Crystal  Space group  System  Functional  Remark  Result  experiment
LaIr3  #166  at 16 GPa  LDA  -  density of states within about 0.4 eV of the Fermi level 0.856 states/eV per atom  -
tetragonal PbTiO3  P4mm  -0.75% uniaxial strain along [110]  GLLB-SC  -  calculated band gap 3.41 eV  -
21R-silicon carbide  #160  +0.75% uniaxial strain along [0001]  GGA-PBE  -  lattice constant a 3.093 Å; lattice constant c 53.54 Å; density 3.152 g/cm³; mean distance to the nearest neighbour 1.897 Å; shortest distance from C to its first shell of neighbours 1.896 Å; longest distance from C to its first shell of neighbours 1.914 Å  unstrained SiC (21R, R3m): a = 3.08, c = 52.89 Å; unstrained SiC (6H, P63mc): density 3.21 g/cm³
Ti8Mo4CN3  #164  -  GGA-PBEsol  without LO-TO splitting  highest zone-center phonon frequency 654 cm⁻¹  -
In2GaPSb2  I-4m2  +2% uniaxial strain along [001], other dimensions held  PET-OMAD-S (machine-learned potential)  without LO-TO splitting  highest zone-center phonon frequency 276 cm⁻¹  -
γ′-trinickel aluminide  -  -  GGA-PBE  -  formation energy -0.44 eV per atom  formation enthalpy -160 kJ/mol (give or take 0.017, at room temperature, by solution calorimetry)
W4Pt3  #107  -  GGA-PBE  -  density of states within about 0.2 eV of the Fermi level 0.620 states/eV per atom  -
spinel MgRh2O4  Fd-3m  -  GGA-PBEsol  -  volume 11.2 Å³ per atom  volume 11.08 Å³/atom (diffraction)
Co3NiSi4  #146  -3% biaxial strain in the (0001) plane  PET-OMat-S (machine-learned potential)  -  volume 10.6 Å³ per atom  -
tin selenide (SnSe)  #186  -  LDA (VWN)  -  calculated smallest direct gap 0.623 eV  SnSe (Pnma): smallest direct gap 1.3 eV
Zr3Nb3C2N4  #99  -  PET-MAD-S 1.6 (machine-learned potential)  -  volume 11.7 Å³ per atom  -
Fe5Ni  #166  -1.6% biaxial strain in the (11-20) plane  MACE-MPA-0 (machine-learned potential)  -  volume 13.7 Å³ per atom  -
Cd2HgTe3  #119  -2.4% biaxial strain in the (001) plane, other dimensions held  HSE06@PBE  doubtful: the k-mesh, or the interpolation on it, may be too coarse  calculated smallest direct gap 1.064 eV  -
Bi3SbSTe5  P1  +0.75% shear strain between [010] and [100]  PBE+D3(BJ)  doubtful: it relaxed to a cell whose proportions differ from the given one's by over 8%  energy relative to the unstrained cell 0.162 meV/atom; shear stress 0.212 GPa  -
Ta5W2C7  #166  +2.25% biaxial strain in the (0001) plane  PET-OMat-S (machine-learned potential)  -  volume 11.3 Å³ per atom  -
tetranickel nitride (Ni4N)  #215  +2% biaxial strain in the (001) plane, other dimensions held  LDA  -  density of states within about 0.2 eV of the Fermi level 0.892 states/eV per atom; energy relative to the unstrained cell 11.56 meV/atom; mean in-plane stress, positive in tension 8.592 GPa  -
M'-YTaO4  P2/c  -  GLLB-SC  -  mean electron effective mass 2.24 electron masses  -
TaSTe  F-43m  -  r²SCAN  -  lowest optical phonon at the zone centre (negative if imaginary) 70.09 cm⁻¹  -
ZrSnS4  -  two-dimensional structure  HSE06  -  calculated smallest direct gap 1.726 eV  -
silicon (Si)  #206  +3% biaxial strain in the (001) plane, other dimensions held  PET-MAD-S 1.6 (machine-learned potential)  -  energy relative to the unstrained cell 21.01 meV/atom; mean in-plane stress, positive in tension 5.750 GPa  -
Se  P3121  -  GGA-PBEsol  -  density 5.451 g/cm³; mean distance to the nearest neighbour 2.442 Å; lattice constant a 4.031 Å; lattice constant c 5.129 Å; mean distance from the Se site to its 2 nearest neighbours 2.442 Å  density 4.79 g/cm³ (α, blue, hexagonal, 293 K), a = 4.366, c = 4.954 Å (γ, A8, 298 K)
Mo2Nb2CN3  #139  at 10 GPa  GGA-PBEsol  -  volume 10.0 Å³ per atom  -
CoTiAl  #216  -  SevenNet-l3i5 (machine-learned potential)  without LO-TO splitting  highest zone-center phonon frequency 345 cm⁻¹  -
mercury(I) oxide (Hg2O)  #224  -  vdW-DF-C09  -  calculated band gap 0.00 eV  -